Sn3Si5 (R3m), -2% biaxial strain in the (0001) plane by DFT (PBE) -> average volume per atom 25.2 Å³/atom
C (R-3m), -1% biaxial strain in the (0001) plane by DFT (LDA) -> average volume per atom 8.7 Å³/atom [experiment: unstrained C (Fd-3m): volume 5.67 Å³/atom (323 K, diffraction)]
MoIr (Pm-3m) by DFT (PBE) -> average volume per atom 15.6 Å³/atom [experiment: MoIr (Pmma): volume 14.64 Å³/atom (diffraction)]
Ga3AlO6 (Cm), at 5 GPa by GFN1-xTB (tight binding) -> average volume per atom 10.6 Å³/atom
Co2IrTa (P4/mmm, tetragonal) by DFT (r2SCAN) -> average volume per atom 12.9 Å³/atom
LuTaO4 (P2/c) by DFT (r2SCAN) -> average volume per atom 11.9 Å³/atom [experiment: volume 11.92 Å³/atom (diffraction)]
titanium disulphide (P6_3/mmc, hexagonal), [0001] axis strained uniaxially by -1.5% by r²SCAN+rVV10 -> average volume per atom 19.3 Å³/atom [experiment: unstrained TiS2 (C2/m): volume 39.12 Å³/atom (diffraction)]
wurtzite zinc monoselenide by PET-MAD-S 1.6 (machine-learned potential) -> average volume per atom 22.8 Å³/atom [experiment: volume 22.39 Å³/atom (diffraction)]
ordered Cd0.5Zn0.5Se (R3m, rhombohedral), (0001) in-plane biaxial strain of +1% by Stillinger-Weber (force field) -> average volume per atom 25.4 Å³/atom
Ge2As2STe4 (R3m), -1% biaxial strain in the (0001) plane by DFT (LDA) -> average volume per atom 25.0 Å³/atom
arsenious oxide (P-3m1, trigonal) by DFT (r2SCAN) -> average volume per atom 11.6 Å³/atom [experiment: As2O3 (P21/c): volume 15.30 Å³/atom (diffraction)]
C2Ge2Si3Zr (P3m1, trigonal) by DFT (PBEsol) -> average volume per atom 16.9 Å³/atom
HfNb3O8 (Cmmm, orthorhombic) by r²SCAN+rVV10 -> average volume per atom 12.0 Å³/atom
Hg2O7Pt2 (Fd-3m, cubic), [001] axis strained uniaxially by +2% by DFT (PBE) -> average volume per atom 12.6 Å³/atom
columbium carbide (P6_3mc, hexagonal) by DFT (r2SCAN) -> average volume per atom 14.0 Å³/atom [experiment: NbC (Fm-3m): volume 11.16 Å³/atom (diffraction)]
Ga2AsP (Cm), +1% uniaxial strain along [001] by GFN1-xTB (tight binding) -> average volume per atom 23.3 Å³/atom
Cu2AlGaO4 (P-31m) by DFT (PBEsol) -> average volume per atom 10.4 Å³/atom
BiSb5Tl6 (P-4m2, tetragonal), [100] axis strained uniaxially by -1% by SevenNet-0 (machine-learned potential) -> average volume per atom 39.6 Å³/atom
Cs2NaGaF6 (Fm-3m) by DFT (PBEsol) -> average volume per atom 16.2 Å³/atom
CuPt-ordered In0.5Al0.5P (R3m, rhombohedral) by DFT (PBEsol) -> average volume per atom 22.8 Å³/atom
Li5F3Cl2 (R-3m), at 3 GPa by DFT (PBEsol) -> average volume per atom 10.7 Å³/atom
ordered SnS1.5Te0.5 (P3m1, trigonal) by vdW-DF-C09 -> average volume per atom 24.7 Å³/atom
CsCl-type RhY by optB88-vdW -> average volume per atom 20.0 Å³/atom [experiment: volume 19.77 Å³/atom (diffraction)]
Cd2SSe (I212121) by Stillinger-Weber (force field) -> average volume per atom 26.2 Å³/atom